Computed values

Cu2GeSSe2 (Cmc21) was studied in r2SCAN, where its mean atomic volume equals 20 Å³ per atom.
hexagonal PdSe (palladium monoselenide) (#194) was studied in r2SCAN, where its single-crystal elastic constant C13 equals 99.49 GPa, its single-crystal elastic constant C33 equals 172.4 GPa, its single-crystal elastic constant C44 equals 12.56 GPa and its Voigt-Reuss-Hill Poisson ratio ν_VRH equals 0.462.
Within PBEsol, LaLu2O4 (Cmcm) is found to have a mean atomic volume of 14 Å³ per atom.
Within WC, tetragonal Mn2Fe3Ni5 (#123) is found to have a magnetic moment per atom of 1.3 μB/atom.
Within B3LYP, rhombohedral Be2Mg3Se2Te3 (#160) (+2% biaxial strain in the (0001) plane) is found to have a theoretical electronic band gap of 2.8 eV.
Within revTPSS, MoCo2Ti (I4/mmm) (at 10 GPa) is found to have a theoretical electronic band gap of 0.0 eV.
tetragonal Rb3MnO4 (#121) was studied in r2SCAN, where its magnetic moment per atom equals 0.2 μB/atom.
Within HSE06, orthorhombic Ru2RhAgAl6 (#38) is found to have a theoretical electronic band gap of 0.0 eV.
Within PBEsol, tetragonal Ba2AgLiTe2F2 (#115) (+4.5% shear strain between [001] and [100]) is found to have a threshold energy for strong absorption (10 per micrometer) of 2.808 eV, a R at 589 nm of 24.20 %, a refractive index n (λ = 589 nm) of 2.936, an optical constant k at λ = 589 nm of 0.043, a refractive index n (λ = 193 nm) of 1.248 and an optical constant k at λ = 193 nm of 1.341.
double perovskite Ba2NiOsO6 was studied in LDA, where its near-Fermi-level density of states (DOS, window half-width ≈ 0.2 eV) equals 0.688 states/eV per atom, its near-EF spin polarization equals 45.70 % and its largest atomic spin magnetic moment equals 1.506 Bohr magnetons. When Ba2NiOsO6 (Fm-3m) is measured, the ordered moment is 2.13 μB (for Ni, 5 K, neutron powder diffraction in 45 kOe).
Within r2SCAN, PtCo2Ge4 (R-3m) is found to have a heat of formation of -0.2 eV per atom.
In3N2Sb (P31m) was studied in PET-OMAD-S (machine-learned potential), where its heat of formation equals 0.2 eV per atom.
Within vdW-DF-C09, triclinic C15H15N3O2 (#2) (at 2 GPa) is found to have a CBM effective mass of 2.44 m_0.
Within rev-vdW-DF2, tetragonal SO3 (sulfur(VI) oxide) (#114) is found to have a median optical transition energy of 9.984 eV.
monoclinic Cr2W5 (#12) (+1.2% biaxial strain in the (010) plane) was studied in PBEsol, where its theoretical electronic band gap equals 0.0 eV.
rhombohedral LiIr2AgO6 (#146) was studied in LAK, where its near-Fermi-level density of states (DOS, window half-width ≈ 0.2 eV) equals 0.619 states/eV per atom.